According to r2SCAN with HSE06 band edges, Y on the Nb site (YNb) in fergusonite NbYO4 (Δμ at the growth limit of lowest defect ΔHf) (remark: further charges may be stable) has a defect formation energy at mid-gap of 0.65 eV.

At the r2SCAN + spin-orbit coupling level, BaLiP in P63/mmc, #194 shows an intrinsic a-axis conductivity normalised by the relaxation time τ at 600 K of 2.2e-05 ×10¹⁸ per Ω m s and an undoped conductivity σ along lattice vector c divided by scattering time τ at 600 K of 1.8e-05 ×10¹⁸ per Ω m s.

At the r²SCAN level, Mn5NaS8 in P1, #1 shows a hole effective mass mh* at 6° from [100] of 0.96 m_e, a hole effective mass at 11° from [01−1] of 6.5 m_e and a hole effective mass at 15° from [011] of 8.8 m_e.

At the r2SCAN+rVV10 shifted to the HSE06 gap level, CuTlRbBr4 in P-1, #2 shows an α_dir(589 nm) of 18 per μm.

At the r²SCAN level, ZnFeMg14 in Amm2, #38 shows a ⟨V_Bader⟩(Fe) of 50.2 Å³ and a ⟨V_Bader⟩(Zn) of 41.6 Å³.

According to r2SCAN + spin-orbit coupling, conduction-band electrons in SnGeTe2 in Pnma, #62 (remark: The undoped crystal's own electrons and holes change the coefficient by 10 μV/K or more up to 10¹⁸ per cm³ at 300 K, up to 10¹⁹ at 600 K and up to 10²⁰ at 900 K, and the second set's often at heavier doping and lower temperature too. Those values hang on the gap, and on giving electrons and holes the same relaxation time. r2SCAN usually makes a gap too narrow. HSE06 gives these bands a gap of 0.47 eV) has a thermopower S with 1e+18 carriers/cm³ at room temperature of -427 uV/K, a thermopower S with 1e+19 carriers/cm³ at room temperature of -264 uV/K, a thermopower S with 1e+20 carriers/cm³ at room temperature of -98 uV/K and a thermopower S with 1e+21 carriers/cm³ at room temperature of -35 uV/K.

According to r2SCAN+rVV10, SnHgAg2Se2S2 in Fmm2, #42 has an EFG asymmetry parameter η at the Sn site of 0.73.

According to r²SCAN, Au6CuSr2Si in R-3m, #166 has an electric field gradient Vzz at Au of -26.7 ×10²¹ V/m², an EFG asymmetry parameter η at the Au site of 0.18, a magnitude of the Au quadrupole coupling constant of 353 MHz and a highest ν_NQR(Au) of 177 MHz.

At the r²SCAN level, PtLa2Ge2 in C2/m, #12 shows an electric field gradient Vzz at Pt of 41.4 ×10²¹ V/m² and an EFG asymmetry parameter η at the Pt site of 0.14.

At the r²SCAN level, γ-CaSO4 in P6222, #180 (at T = 600 K) shows an anharmonic linewidth/frequency (heat-capacity-weighted, %) of 5.6.

According to HSE06 + spin-orbit coupling, conduction-band electrons in SnAu3P7 in P21/m, #11 has a maximum PF/τ at 600 K of 19 ×10¹⁰ W/(m K² s) and a maximum PF/τ at 900 K of 34 ×10¹⁰ W/(m K² s).

At the HSE level, the (001) Cr2FeSe4 surface in C2/m, #12 (outermost layer Se, subsurface Cr, from the bulk band edges) shows a surface ionization potential (IP) of 5.7 eV.

According to r2SCAN + spin-orbit coupling, conduction-band electrons in Mg4Te3Se in R3m, #160 has a maximum PF/τ at room temperature of 3.3 ×10¹⁰ W/(m K² s).

According to r²SCAN, an Yb3Ge5/Ga2AsP(110) Schottky contact has an interface energy E_int of -0.16 J m-2.

According to HSE06 + spin-orbit coupling, valence-band holes in AuCdRbS2 in Pcca, #54 has a largest ratio of power factor to scattering time at 600 K with a thermopower of at least 100 μV/K in magnitude of 13 ×10¹⁰ W/(m K² s).

At the r2SCAN+U with HSE06's shift level, melt-quenched amorphous 62.4SiO2·17.6La2O3·20HfO2 (remark: a learned potential made the glass) shows a computed E_Tauc of 6.229 eV and a n at 633 nm of 1.766.

At the r2SCAN+rVV10 shifted to the HSE06 gap level, C17H17ClN2O2 in Pc, #7 shows an Abbe number Vd of 6.4.

According to r²SCAN, the 193Ir Mössbauer effect in AlVIr2 in P4/mmm, #123 has an Ir quadrupole splitting of 2.45 mm/s, an electric field gradient Vzz at Ir of 15.9 ×10²¹ V/m² and an EFG asymmetry parameter η at the Ir site of 0.01.

At the r2SCAN with HSE06 band edges level, a N interstitial (N(i)) in wurtzite-derived Mg2SbN3 (assuming phase equilibrium with the bulk decomposition products) (remark: further charges may be stable) shows a formation energy (charge +3, Fermi level at VBM) of 0.86 eV and a formation energy (charge +2, Fermi level at VBM) of 1.52 eV.

According to r²SCAN, wurtzite BeSe (remark: signs depend on the cell's orientation) has an electronic part of the linear electro-optic coefficient r13 of 0.20 pm/V.

At the r2SCAN+rVV10 level, UPb2Cl8 in C2/m, #12 shows an electron band mass of 14.00 m_e.

At the r2SCAN+rVV10 level, Ag3SbSe2S2 in C2, #5 shows a single-axis rms displacement u_rms (Ag, 0 K) of 0.055 angstrom, a single-axis rms displacement u_rms (Sb, 0 K) of 0.040 angstrom, a single-axis rms displacement u_rms (Se, 0 K) of 0.049 angstrom and a single-axis rms displacement u_rms (S, 0 K) of 0.056 angstrom.

According to r²SCAN, the 193Ir Mössbauer effect in IrCr3Nb2 in P63/mmc, #194 has an Ir quadrupole splitting of -1.96 mm/s, an electric field gradient Vzz at Ir of -12.5 ×10²¹ V/m² and an EFG asymmetry parameter η at the Ir site of 0.30.

At the PBE0 level, CsCl-type PtSc shows a ΔHf of -1.3 eV/atom. In experiments on PtSc (Pm-3m), the formation enthalpy is -209.6 kJ/mol.

At the r2SCAN with HSE06 band edges level, a W atom occupying a Nb lattice site (WNb) in Nb3Sc11O24 in P1, #1 (Wyckoff position 1a (0.61, 0.08, 0.78)) (remark: further charges may be stable) shows a (+1/0) thermodynamic transition level below the conduction band edge of 0.88 eV.

At the r2SCAN + spin-orbit coupling level, conduction-band electrons in Pd2Y3Si3 in Cmcm, #63 (remark: The undoped crystal's own electrons and holes change the coefficient by 10 μV/K or more up to 10²¹ per cm³ at 300 K, up to 10²¹ at 600 K and up to 10²¹ at 900 K, and the second set's often at heavier doping and lower temperature too. Those values, of which some even have their sign reversed, hang on the overlap, and on giving electrons and holes the same relaxation time. HSE06 gives these bands no gap) shows a thermopower S with 1e+21 carriers/cm³ at room temperature of 4 uV/K.

At the r²SCAN level, IrZnBa3O6 in C2/c, #15 shows a magnitude of the Ir quadrupole coupling constant of 466 MHz and a highest ν_NQR(Ir) of 267 MHz.

At the r2SCAN + spin-orbit coupling level, HfZrMnRu in P4mm shows an orbital moment per Mn atom (M ∥ a) of -0.011 Bohr magnetons and an orbital moment per Ru atom (M ∥ a) of 0.014 Bohr magnetons.

According to r2SCAN with HSE06 band edges, a Si atom occupying a vanadium lattice site (Si(V)) in maricite-type VMgAgO4 (assuming phase equilibrium with the bulk decomposition products) (remark: further charges may be stable) has a formation energy (charge 0, Fermi level at VBM) of 1.25 eV and a formation energy (charge -1, Fermi level at VBM) of 2.30 eV.

At the r2SCAN+rVV10 level, 1L-GeBi2Te4/1L-Bi2Te2Se shows an interfacial dipole shift of -0.024 eV.

At the r2SCAN + spin-orbit coupling level, Sn3CoHf5 in P63/mcm, #193 shows an orbital moment μL of Sn for spins parallel to the c axis of 0.001 Bohr magnetons and an orbital moment per Sn atom (M ∥ a) of 0.002 Bohr magnetons.

According to r2SCAN + spin-orbit coupling, CaMnB4 in Pbam has a magnetocrystalline anisotropy constant of 0.0094 MJ/m³ and a MCA energy of 0.0034 meV per magnetic atom.